With r2SCAN meta-GGA, we obtain for Cd2Hg3S3Se2 (space group #44) a formation energy from the elements of -0.4 eV atom⁻¹.
Calculations on Pd2AuSn (space group P4/mmm) with GGA-PBEsol yield a lowest optical-branch frequency at the BZ center (negative for an imaginary mode) of 57.92 cm⁻¹.
Calculations on GeSi4C (space group #44) (under uniaxial strain of +0.8% in the [010] direction) with PET-OMat-S (machine-learned potential) yield an elastic strain energy of 0.611 meV atom⁻¹ and a stress along the uniaxial loading direction (positive for tension) of 1.487 GPa.
With rVV10, we obtain for hcp argon (under an applied pressure of 1 GPa) (remark: doubtful: two programs disagree under rVV10) a directional harmonic mean hole mass ⟨1/mh*⟩⁻¹ of 2.044 mₑ.
With HSE06+D3, we obtain for IBr3 (space group #2) (fixed ICl3 cell) a calculated Eg (direct) of 2.075 eV and a directional harmonic mean hole mass ⟨1/mh*⟩⁻¹ of 1.562 mₑ.
With r2SCAN meta-GGA, we obtain for Cu2SiSe3 (space group Cc) (+3% biaxial strain in the (100) plane) an absorption edge at α = 10 μm⁻¹ of 1.219 eV, a reflectivity at 589 nm of 31.51 %, an optical constant n at 589 nm of 3.189, an absorption index k at 589 nm of 1.038, an optical constant n at 193 nm of 2.317 and an absorption index k at 193 nm of 1.915.
Calculations on Co2RhNi2Al5 (space group #99) with DFT-LDA (remark: doubtful: it includes the strain energy of another functional's geometry) yield a formation energy from the elements of -0.7 eV atom⁻¹.
With HSE06+D3(BJ), we obtain for NbWMoSe6 (space group #8) an electronic density of states near the Fermi level (within about 0.2 eV) of 0.314 states/eV per atom.
With MACE-MPA-0 (machine-learned potential), we obtain for Ba2RuCdO6 (space group #225) a longitudinal acoustic velocity (polycrystalline average) of 5.124 km/s, a speed of sound (shear waves, polycrystal) of 2.649 km/s and an elastic Debye temperature θD of 358.0 K.
Calculations on In2SbAsS6Se2 (space group #1) with GGA-PBEsol yield a formation energy from the elements of -0.2 eV atom⁻¹.
Calculations on Mg2Ge2P3As (space group #5) with MN15-L yield a directional harmonic mean hole mass ⟨1/mh*⟩⁻¹ of 0.334 mₑ.
Calculations on BaPdZn3 (space group #221) (under an applied pressure of 4 GPa) with DFT-LDA yield an atomic volume of 21 A^3/atom.
Calculations on Cs4CrSnBr12 (space group #166) with DFT-LDA yield a magnetic moment per atom of 0.1 Bohr magnetons per atom.
With PBE0, we obtain for CuIn3Sb2S2 (space group P-4m2) (remark: doubtful: the run may have ended in a false, metastable or unconverged electronic or spin state) a calculated energy band gap of 0.0 eV.
With HSE06+D3, we obtain for selenium monosulfide (SeS) (space group #1) (+2% isotropic strain within the (001) plane) a calculated energy band gap of 2.8 eV.
Calculations on Nb3VCo2Si4 (space group #5) with N12 yield an atomic volume of 14 A^3/atom.
Calculations on SrSiOSe2 (space group #19) with r2SCAN meta-GGA yield a formation energy from the elements of -2.0 eV atom⁻¹.
With MACE-MPA-0 (machine-learned potential), we obtain for an isolated sheet of FeCoPI (in-plane strain: +1%, biaxial) an elastic strain energy of 1.214 meV atom⁻¹ and an avg. in-plane σ2D (tension > 0) of 0.563 N/m.
With GGA-PBEsol, we obtain for Ta2VPd12 (space group #87) an electronic density of states near the Fermi level (within about 0.4 eV) of 0.872 states/eV per atom.
With rVV10, we obtain for Ti4MoWSe2Te10 (space group Cm) (-3% uniaxial strain along [010], other dimensions held) an electronic density of states near the Fermi level (within about 0.4 eV) of 0.801 states/eV per atom, an elastic strain energy of 6.349 meV atom⁻¹ and a stress along the uniaxial loading direction (positive for tension) of -2.681 GPa.
With HSE06+D3, we obtain for C6H2Br2N2O (space group #19) a unit cell dimension a of 4.302 Å, a lattice parameter b of 6.619 Å, a length of lattice vector c of 26.99 Å, a ρ of 2.402 g/cm^3, a mean NN distance of 1.337 Å and a shortest bond length from C to its first coordination sphere of 1.082 Å. When it is measured, a = 4.098, b = 6.553, c = 26.857 Å (200 K, diffraction, on the paper's own axes).
Calculations on Rb2PbSe2O8 (space group #166) with DSH yield a calculated energy band gap of 7.1 eV.
Calculations on BaSrCuP2 (space group #36) (+2% isotropic strain within the (001) plane) with GGA-PBEsol yield an atomic volume of 27 A^3/atom.
With PBEsol+U, we obtain for cubic Laves phase EuRh2 (-3.6% isotropic strain within the (001) plane) a calculated energy band gap of 0.0 eV.